Simulation summary

DFT (PBEsol) gives the (110) facet of cubic TlI (11.9 Å thick) a surface energy γ of 0.13 J/m2. PW91 gives the (11-20) facet of CdHgZnSe3 (P3m1) (6.3 Å thick) (remark: doubtful: it includes the strain energy of another functional's geometry) a surface energy γ of 0.22 J/m2. PBE+D3(BJ) gives a 2D slab of Ga3Se2S (Cm) (layer count 1) an enthalpy of formation of -0.56 eV/atom. rVV10 gives a neutral germanium-on-antimony antisite defect (Ge_Sb) in Ge2SbGaTe5 (P3m1) (36-site supercell) a mean outward NN displacement Δr around the defect of -0.041 angstrom and a largest host-atom relaxation distance of 0.208 angstrom. DFT (PBE) predicts that the (10-10) facet of TiCrC2 (R-3m) (5.1 Å thick) (remark: doubtful) has a WF of 4.34 eV. DFT (PBEsol) gives fluorine on the oxygen site (F_O) (next to 1 Ir and 2 Pt) in IrPtO4 (Cmmm) (1 out of 16) an a-axis length of 6.326 angstrom, a b of 6.452 angstrom, a c lattice constant of 3.206 angstrom, an average distance from the dopant site to its 3 nearest neighbors of 2.075 angstrom and a change in cell volume per atom of 1.288 %. DFT (PBEsol) predicts that a neutral gallium vacancy (V_Ga) in Ga2AlAs2P (I-4m2) (30-site supercell) (remark: doubtful) has a total spin moment per cell of 0.001 μB and a maximum local spin moment of 0.000 μB. DFT (PBE) gives the (010) surface of Ta2NbN3 (Ima2) (8.9 Å film) a density of states N(E) averaged over approximately EF ± 0.2 eV of 0.516 states/eV per atom. DFT (PBE) gives the (100) surface of cotunnite-type CaH2 (Pnma) (14.8 Å film) an electron affinity (EA) of 2.22 eV. SevenNet-0+D3(BJ) (machine-learned potential) predicts that the (110) facet of rutile TiO2 (P42/mnm) (13.0 Å thick) has a surface energy γ of 0.76 J/m2. Experimentally, TiO2 (rutile, P42/mnm) has a mean surface energy of 2.2 J/m² (surface enthalpy). PBEsol+D3(BJ) gives tin on the arsenic site (Sn_As) in Al2AsSb (P-4m2) (1 out of 8) (remark: doubtful: it includes the strain energy of another functional's geometry) an energy of substitution of 1.63 eV. PBE+D3(BJ) gives arsenic on the bismuth site (As_Bi) in K3BiO3 (P213) (1 out of 4) an energy of substitution of -1.22 eV. HSE06@PBE predicts that the (100) facet of SnSiO4 (P-421m) (6.8 Å thick) has a calculated band-gap energy of 3.71 eV. TPSS gives the (100) facet of Ga2Al3P2As3 (Imm2) (7.9 Å thick) an electron affinity (EA) of 4.20 eV. RPBE gives a neutral yttrium-on-cobalt antisite defect (Y_Co) in YScCo4B4 (P4/mmm) (pure-element reservoirs, 40-atom supercell) (remark: doubtful: it includes the strain energy of another functional's geometry) an energy of formation of 5.45 eV. PW91 gives the (11-20) facet of Ga2NP (P3m1) (5.3 Å thick) an ionisation energy of 5.44 eV. DFT (PBEsol) predicts that the (110) facet of chalcopyrite CuGaSe2 (5.9 Å thick) has an electron affinity (EA) of 4.77 eV. As measured, CuGaSe2 (I-42d) has an electron affinity of 4 eV. DFT (PBEsol) predicts that In3Ga2Sb5 (R3m) has an a-axis length of 4.499 angstrom and a c lattice constant of 55.15 angstrom. DFT (PBE) gives a neutral N vacancy (site 1 of 2) in beta-Si3N4 (P63/m) (28-atom cell, Si-rich) (remark: doubtful: it includes the strain energy of another functional's geometry) an energy of formation of 3.40 eV. MACE-MPA-0 (machine-learned potential) gives chlorine on the selenium site (Cl_Se) in CdZn3S3Se (Cm) (at a (001) biaxial strain of +1.6% (ordered structure's axes), site fraction 1/4) an energy of substitution of 0.09 eV. r2SCAN meta-GGA gives the (11-20) facet of Ga2AsSb (P3m1) (8.4 Å thick) an ionisation energy of 5.16 eV. rev-vdW-DF2 predicts that niobium on the titanium site (Nb_Ti) in HfTiS4 (P-3m1) (1 out of 4) (remark: doubtful) has a total spin moment per cell of 0.109 μB and a maximum local spin moment of 0.032 μB. DFT (PBE) gives NiAs-type CrSb an enthalpy of formation of 0.10 eV/atom. In the lab, it shows a formation enthalpy of -6 kJ/mol, or -0.031 eV per atom (give or take 0.028, at 298 K, by direct synthesis calorimetry). PBE+D3(BJ) gives a 2D slab of InS (P-6m2) (4-layer-thick film) an electron affinity (EA) of 4.81 eV.